Computed values

Experimentally, bulk CdO (rock-salt, Fm-3m) has a band gap of 0.8 eV (298 K, indirect). According to HSEsol, the (11-20) face of wurtzite cadmium(II) oxide (film thickness 9.1 Å) has a calculated band gap of 1.7 eV.
At the DFT (r2SCAN) level, a neutral vacancy on the boron sublattice in CaRh2B2 (Fddd) (30-site supercell) shows a DOS within ~0.4 eV of E_F of 0.233 states/eV per atom.
According to DFT (r2SCAN), Pt2Co4NiAl7 (Pm) has a volume of 12 Å^3/atom.
According to DFT-PBEsol, Ca4Ag2BiSbS8 (C2/m) has a hole effective mass m_h* harmonically averaged over directions of 0.493 m_e.
According to hybrid DFT (HSE06), a neutral P-on-As antisite (next to 4 In) in In7GaP4As4 (Pmm2) (32-atom cell, from the pure elements) (remark: doubtful: it includes the strain energy of another functional's geometry) has a formation enthalpy of 0.0 eV.
At the OFR2 level, a neutral vacancy on the ruthenium sublattice (4-fold site) in Nb3Ru5B2 (P4/mbm) (40-site supercell) shows a DOS within ~0.4 eV of E_F of 0.325 states/eV per atom.
At the hybrid DFT (HSE06) level, CsC (Pnma) (remark: doubtful: the cell isn't fully relaxed) shows a calculated band gap of 4.3 eV.
At the DFT (r2SCAN) level, tin on the ruthenium site in ordered RuCl2.5I0.5 (Amm2) (substitution level 1/8) shows a DOS within ~0.4 eV of E_F of 0.575 states/eV per atom.
According to DFT (r2SCAN), In4NP2As (Pm) has a unit-cell parameter a of 7.013 Å, a cell length b of 4.048 Å and a c-axis lattice parameter of 7.037 Å.
According to N12, the (001) face of strontium tellurate (C2/c) (film thickness 6.2 Å) has a surface formation energy of 0.8 J/m².
According to MACE-MPA-0 (machine-learned potential), the (10-10) face of IrNi5 (P-62m) (film thickness 3.8 Å) has a surface formation energy of 2.1 J/m².
Measurements on EuFeO3 (Pnma) find a volume of 11.57 Å³/atom (diffraction). At the DFT-PBEsol level, EuFeO3 (Pnma) (remark: not the ground state) shows a volume of 11 Å^3/atom.
According to DFT (r2SCAN), the (010) face of trisilver tetroxide (P21/c) (film thickness 13.8 Å) has a surface formation energy of 1.1 J/m².
At the DFT-PBEsol level, the (010) surface of ScNiP (Pnma) (3.7 Å film) shows a surface formation energy of 2.1 J/m².
In the lab, MnAu2 (CaC2 type, I4/mmm) shows an ordered moment of 3 μB (for Mn). At the DFT (r2SCAN) level, MnAu2 (Pnma) shows a DOS within ~0.4 eV of E_F of 0.387 states/eV per atom and a maximum spin magnetic moment on a single atom of 4.377 μB.
According to DFT (r2SCAN), Sc3CoAl3Sn2 (P-62m) has a DOS within ~0.2 eV of E_F of 0.341 states/eV per atom.